Simulation summary

| compound | space group | case | lab value | functional | remark | result |
|---|---|---|---|---|---|---|
| CaAg2S2 | I41/amd | - | - | PBEsol | - | CBM effective mass 0.19 mₑ |
| ordered HgGeP₁.₅As₀.₅ | C2 | - | - | HSE06 | - | theoretical minimum direct band gap 0.496 eV |
| SrCdO₂ | R-3m | - | - | SevenNet-l3i5 (machine-learned potential) | - | volume 15.5 Å³/atom |
| Ta₂AgAl₅ | P4/mmm | - | - | LDA | - | theoretical E_gap 0.00 eV |
| Y3O4Br | P4/mmm | - | - | MACE-MPA-0 (machine-learned potential) | - | frequency of the lowest Γ-point optical mode (negative values denote imaginary frequencies) -37.27 cm⁻¹ |
| TiMoC | R-3m | - | - | SevenNet-0 (machine-learned potential) | doubtful: the cell is unstable against strain in DFT | C44 52.24 GPa; Poisson's ratio from the Hill-averaged bulk and shear moduli 0.294; aggregate compressional wave velocity V_P 5.760 km/s; v_t (polycrystal) 3.110 km/s; elastic Debye temperature θ_D 442.2 K |
| MnIr₃ | P4/mmm | - | - | r2SCAN | not the ground state | volume 13.9 Å³/atom |
| MgLaZn₂Ge₂ | P-3m1 | - | - | WC | - | near-Fermi-level density of states (DOS, window half-width ≈ 0.2 eV) 0.331 states/eV per atom |
| MgRhNi₂C | P4/mmm | on the lattice of MgCoNi2C | - | LDA (VWN) | - | near-Fermi-level density of states (DOS, window half-width ≈ 0.2 eV) 0.418 states/eV per atom; maximum site-projected spin moment 0.000 μB |
| Y2H2SeS3 | Pm | - | - | HSE06+D3 | - | theoretical E_gap 2.96 eV |
| HfTi₅N₆ | P4/mmm | - | - | vdW-DF-cx | - | near-Fermi-level density of states (DOS, window half-width ≈ 0.4 eV) 0.397 states/eV per atom |
| Ti₂NiGa | P4/mmm | on the lattice of Sc2NiGa | - | PBEsol+DMFT | - | theoretical E_gap 0.00 eV |
| TlInSeCl₆ | I-4 | - | - | AM05 | doubtful: it includes the strain energy of another functional's geometry | heat of formation -0.58 eV atom⁻¹ |
| ordered In₀.₄Al₀.₆P | Imm2 | on the lattice of In2Al3As5 | - | HISS | - | theoretical minimum direct band gap 2.495 eV |
| ZrGe₂CuN | P4/mmm | - | - | PET-OMAD-S (machine-learned potential) | - | heat of formation 0.01 eV atom⁻¹ |
| Ti3Cu4 | I4/mmm | -1% biaxial strain in the (001) plane | unstrained Ti3Cu4 (I4/mmm): volume 13.86 Å³/atom (diffraction) | r2SCAN | - | volume 13.6 Å³/atom |